Simulation summary

In3AlSbAs3 in Amm2 by LAK (remark: doubtful: it includes the strain energy of another functional's geometry) => excess enthalpy over a mechanical mixture of Amm2 In3AlSb4 and Amm2 In3AlAs4 7.283 meV atom⁻¹
Au2Cu2Sn in P4/mbm, neutral Au vacancy, 30-atom cell, from the pure elements by HSE (remark: doubtful: it includes the strain energy of another functional's geometry) => ΔE_f 0.79 eV
ordered Ba2.5Sr0.5Ti2O7 in Amm2, #38 by rigid-ion Morse (force field) => volume 14.1 A^3/atom
Bi5SbS3Te6, sheet by WC (remark: doubtful) => valence band maximum below the vacuum level 5.13 eV
Nb10Si7 in P-31m, #162, neutral V_Si defect (6-fold site), 34-atom cell, Nb-rich by r2SCAN+SOC => ΔE_f -0.15 eV
Sr2CoNbO6 in Fm-3m, #225 by HSE => computed max. energy gap near E_F 3.653 eV, computed energy gap between occupied and unoccupied states 3.653 eV
(010) W7Ag surface in Cmmm, #65, 11.1 Å film by HSE => density of states within about 0.2 eV of the Fermi energy 0.593 states/eV per atom
HgSe in Pnma, neutral Hg interstitial, 32-atom cell by r2SCAN+D3(BJ) => computed energy gap between occupied and unoccupied states 0.143 eV
(001) BaCdS2 surface in Pnma, #62, 20.7 Å film by HISS (remark: doubtful: it includes the strain energy of another functional's geometry) => γ_surf 0.51 J m-2
VIr6Rh in P4/mmm, #123, neutral Ir_V defect, 32-atom cell by r²SCAN => mean outward NN displacement Δr around the defect 0.023 Å, maximum atomic displacement in the host lattice 0.031 Å
(100) BaZrIr surface in P4/nmm, #129, 11.7 Å film by HSE => WF 2.69 eV
ScNbO4 in Pnc2, #30, Hf_Nb defect, 1 in 4 by r2SCAN+rVV10 => computed max. energy gap near E_F 3.691 eV, computed energy gap between occupied and unoccupied states 0.000 eV [experiment: undoped ScNbO4 (monoclinic wolframite-type, P2/c): band gap 4.8 eV (powder, UV-vis diffuse reflectance)]
Sb4P2TeS3 in Cm by HSE06+D3 => volume 24.8 A^3/atom
Sn7Ge2Si7 in P2 by LDA => density of states within about 0.4 eV of the Fermi energy 0.059 states/eV per atom
Sc3SiN, (100) film, about 9 Å thick (on the ordered crystal's own axes), with In for the outermost Sc by optB88-vdW => density of states within about 0.2 eV of the Fermi energy 0.538 states/eV per atom
Li2UF8 in I4/mmm by HSE => ΔE_f -3.23 eV per atom
Mo2SnSe6 in Cm, neutral Se-on-Mo antisite (site 2 of 2), 27-atom cell by LDA (remark: doubtful: the cells may differ in a second way, such as a distortion that only some of them made, so their differences needn't come from the stated change) => density of states within about 0.4 eV of the Fermi energy 0.351 states/eV per atom
Cu3AsSe4 in I-42m, Ge substituting for Cu (site 2 of 2), 1 in 12 by optPBE-vdW => density of states within about 0.4 eV of the Fermi energy 0.479 states/eV per atom
Hg2Zn3Te5 in R3m, (11-20) surface, 4.4 Å film by HSE => ⟨d_NN⟩ 2.622 Å, film thickness t from the outermost nuclear positions 2.937 Å, minimum interatomic distance 2.579 Å
(11-20) ScZnIn surface in P63mc, #186, 4.5 Å film by HSE => WF 4.08 eV
KTiPSe5 in P-1, #2, neutral P_Se defect (site 4 of 4), 32-atom cell, from the pure elements by r2SCAN+D3(BJ)-ATM (remark: doubtful: it includes the strain energy of another functional's geometry) => ΔE_f 1.78 eV
ordered Hf0.5Zr0.5Zn2 in F-43m, #216, Al_Zn defect, 1 in 16 by GGA-PBEsol => substitution energy E_sub -0.49 eV
AgSnBi in R-3m, (11-20) surface, 4.5 Å film by SevenNet-l3i5 (machine-learned potential) => γ_surf 0.28 J m-2
V3Fe in Pm-3n, Cr substituting for Fe, 1 in 8 by r²SCAN => density of states within about 0.4 eV of the Fermi energy 0.829 states/eV per atom